At the PBE level, LiNbF3 [P6_3/mmc] shows a single-crystal elastic constant C33 of 107.0 GPa and a single-crystal elastic constant C44 of 1.29 GPa.
According to LDA, Sc2GaP3 [P-6m2] has a formation energy of -0.90 eV atom⁻¹.
At the PBEsol level, Sr2ZrRuO6 [I4/m] (-1% biaxial strain in the (001) plane) shows an a-axis lattice constant of 5.573 angstrom, a lattice parameter c of 8.121 angstrom, a mass per unit volume of 6.103 g/cm3, a ⟨d_NN⟩ of 2.099 angstrom, a shortest O–neighbor distance in the first coordination shell of 1.959 angstrom and a maximum first-shell bond length around oxygen of 2.075 angstrom.
According to HSE06, cubic potassium cadmium trifluoride [Pm-3m] has a computed minimum direct band gap of 6.686 eV.
At the WC level, Hg2MoO4 [I4/mmm] (on the lattice of Hg2CrO4) shows a density of states N(E) averaged over approximately E_F ± 0.2 eV of 0.326 states/eV per atom.
According to LDA, CsKMgTe2 [P-4m2] has a directional harmonic mean hole mass ⟨1/m_h*⟩⁻¹ of 1.086 m0.
At the PET-MAD-S 1.6 (machine-learned potential) level, MgSO4 (anhydrous magnesium sulfate) [Cmcm] (-0.5% biaxial strain in the (001) plane) shows a cell volume per atom of 11.0 A^3/atom. Experimentally, unstrained MgSO4 (Cmcm) has a volume of 10.96 Å³/atom (4 K, diffraction).
According to PBE, Hf2S3O [P2_1] (+2.4% biaxial strain in the (001) plane) has a conduction-band effective mass of 0.93 m0.
According to PBEsol, TiTaCu2 [Pmmm] has a compression modulus of 166 GPa.
At the r²SCAN level, delafossite CuGaO2 [R-3m] shows a single-crystal elastic constant C33 of 516.4 GPa, a single-crystal elastic constant C44 of 32.65 GPa, a Poisson's ratio (Voigt–Reuss–Hill average) of 0.331, a v_L (polycrystal) of 6.468 km s⁻¹, a transverse elastic wave velocity in the polycrystal of 3.250 km s⁻¹ and a Debye temperature from elastic constants of 489.6 K.
At the GW (G0W0 from LDA) level, tetragonal zirconium(IV) oxide shows a computed minimum direct band gap of 5.855 eV. As measured, ZrO2 (tetragonal, P42/nmc) has a smallest direct gap of 5.87 eV (film, nanostructure, 5 nm layers in Al2O3 nanolaminate, Al2O3 absorption subtracted, optical transmission and reflection).
At the PBE level, WGeSi [I4mm] (-1.2% uniaxial strain along [110]) shows a density of states N(E) averaged over approximately E_F ± 0.2 eV of 0.187 states/eV per atom, a Fermi velocity averaged over the Fermi surface of 4.729 10⁵ m/s, an E_strained − E_unstrained of 2.751 meV/atom and a uniaxial stress σ (positive in tension) of -4.996 GPa.
According to rSCAN, elpasolite Rb2NaInF6 has a conduction-band effective mass of 0.58 m0.
According to PBE+D3(BJ), ZrTe2 (zirconium(IV) telluride) [Cmc2_1] has a mass per unit volume of 6.590 g/cm3, a ⟨d_NN⟩ of 2.886 angstrom, an a-axis lattice constant of 3.876 angstrom, a unit cell dimension b of 6.740 angstrom, a lattice parameter c of 13.37 angstrom and a shortest distance between zirconium and a neighbouring atom of 2.882 angstrom. As measured, ZrTe2 (P-3m1) has a density of 6.38 g/cm³.
According to PET-OMat-S (machine-learned potential), hexagonal Gd2O3 [P-3m1] has a shear modulus (VRH average) of 38.86 GPa, a Hill Young's modulus E_H of 106.5 GPa, a single-crystal elastic constant C11 of 225.2 GPa, a single-crystal elastic constant C12 of 136.9 GPa, a single-crystal elastic constant C13 of 94.40 GPa and a single-crystal elastic constant C33 of 164.9 GPa. Experimentally, Gd2O3 (C2/m) has a Young's modulus of 157 GPa (powder, sonic resonance). Experimentally, Gd2O3 (monoclinic, C2/m) has a shear modulus of 58 GPa (polycrystal, 293 K, zero porosity, read from graph).
At the MS2 level, MoVS4 [P-6m2] shows a density of states N(E) averaged over approximately E_F ± 0.2 eV of 0.145 states/eV per atom, a spin polarization around the Fermi energy of -51.56 % and a highest spin magnetic moment among all atomic sites of 0.852 μ_B.